Formula; Space group; System; Theory; Remark; Result; measured
C2GeSi3; Cmc2_1, orthorhombic; +1% uniaxial strain along [100], other dimensions held; SCAN+rVV10; -; calculated E_g^dir 1.752 eV; -
AlBaLaO4; Imma, orthorhombic; -; PBE0; -; calculated E_g^dir 4.224 eV; -
C6HfSi4Zr; Cm, monoclinic; -; HSE06 hybrid DFT; -; "calculated E_g^dir 1.188 eV; harmonic average of the effective mass of holes over crystal directions 0.868 m_e"; -
GeO6PbSe; P312, trigonal; -; AM05; -; calculated E_g^dir 2.155 eV; -
YMoN3; Ama2; -; DD-r2SCANH; -; "calculated E_g^dir 2.366 eV; median optical transition energy 6.160 eV"; -
alpha-carbon monoxide; P2_13, cubic; -3.6% uniaxial strain along [001], other dimensions held; r2SCAN+D3(BJ); doubtful: the cells may differ in a second way, such as a distortion that only some of them made, so their differences needn't come from the stated change; calculated E_g^dir 6.304 eV; -
Au3BrI2; Imm2, orthorhombic; -; TASK; -; calculated E_g^dir 1.000 eV; -
Be2Cd3Se4Te; Imm2, orthorhombic; -; evGW0@PBEsol; -; calculated E_g^dir 1.594 eV; -
Pb2LaNbO6; C2/m; -; HSE06 hybrid DFT; -; "calculated E_g^dir 3.281 eV; median optical transition energy 7.477 eV"; -
α-PbO2-type SnO2; Pbcn; -4.5% biaxial strain in the (100) plane, other dimensions held; DSH; -; "calculated E_g^dir 5.136 eV; median optical transition energy 13.45 eV"; SnO2 (Pbcn): band gap = 3.74 eV (film, optical transmission)
ZnCd4S4Se; P1; -; B1WC; -; calculated E_g^dir 1.963 eV; -
AgCs3K2Sb2; R-3m, rhombohedral; -3.6% biaxial strain in the (10-10) plane; r2SCAN+D3(BJ); -; calculated E_g^dir 1.673 eV; -
In6S7; P21/m; -; BEEF-vdW; -; calculated E_g^dir 0.370 eV; band gap = 0.75 eV (intrinsic dark conductivity)
AsGa2P; Cm, monoclinic; -; HISS; -; calculated E_g^dir 2.401 eV; GaP0.5As0.5 (alloy, F-43m): smallest direct gap = 2.04 eV (polycrystal, 1e+17 carriers per cm³, 300 K, electroreflectance)
zinc molybdate; I4_1/a, tetragonal; -; PBE0; -; calculated E_g^dir 4.001 eV; ZnMoO4 (wolframite, P2/c): band gap = 3.22 eV
OS2Sc6Se6; Imm2, orthorhombic; -; GW (G0W0@r2SCAN); -; calculated E_g^dir 4.201 eV; -
AlAu2BSe4; I-4, tetragonal; on the lattice of Ag2AlBSe4; PBE0; -; calculated E_g^dir 1.888 eV; -
C2H2N6O4; P21/c; at 4.5 GPa; r2SCAN+D4; -; calculated E_g^dir 3.246 eV; -
GeO4Si; P-3m1, trigonal; -; DD-r2SCANH; -; calculated E_g^dir 7.259 eV; -
In2NbVO8; P2; -; HSE06 hybrid DFT; -; calculated E_g^dir 3.559 eV; -
carbon diselenide; P4_2/mnm, tetragonal; at 3 GPa; HLE17; -; calculated E_g^dir 1.944 eV; -
chalcopyrite ZnGeAs2; I-42d; +2.4% uniaxial strain along [100], other dimensions held; r2SCAN0; -; calculated E_g^dir 1.600 eV; unstrained ZnGeAs2 (I-42d): band gap = 1.15 eV
AlLaPbS4; P2_1/m, monoclinic; -; GGA-PBEsol; -; calculated E_g^dir 2.075 eV; -
C4H7BrINSe2; Cc, monoclinic; -; ωB97X; -; calculated E_g^dir 7.971 eV; -
CdPb4S4Se; R3m, rhombohedral; +0.75% uniaxial strain along [11-20]; r2SCAN meta-GGA; -; calculated E_g^dir 0.841 eV; -
AlBr4Hg; P-1, triclinic; -; HSE06+D3(BJ); -; "calculated E_g^dir 3.484 eV; harmonic average of the effective mass of holes over crystal directions 1.168 m_e"; -
Br3I3K2S; Fmm2, orthorhombic; +2.4% biaxial strain in the (001) plane; M06-2X; -; calculated E_g^dir 3.891 eV; -
germanium-III; -; +1.5% biaxial strain in the (100) plane; HSE06 hybrid DFT; -; "calculated E_g^dir 0.888 eV; median optical transition energy 2.871 eV; ΔE vs. the undeformed cell 3.755 meV atom⁻¹; average in-plane normal stress (+ tensile, − compressive) 2.039 GPa"; -
SbS2; C2/m; +3% biaxial strain in the (001) plane; evGW0@r2SCAN; -; calculated E_g^dir 1.679 eV; -
LiH; Fm-3m; -; GW (G0W0@PBE); -; calculated E_g^dir 4.812 eV; -
Os2Sb2TeS; P-1; -2.4% uniaxial strain along [010]; OFR2; -; calculated E_g^dir 0.899 eV; -
Ag2O4PbSi; I-4, tetragonal; at 12 GPa; r2SCAN meta-GGA; -; calculated E_g^dir 1.808 eV; -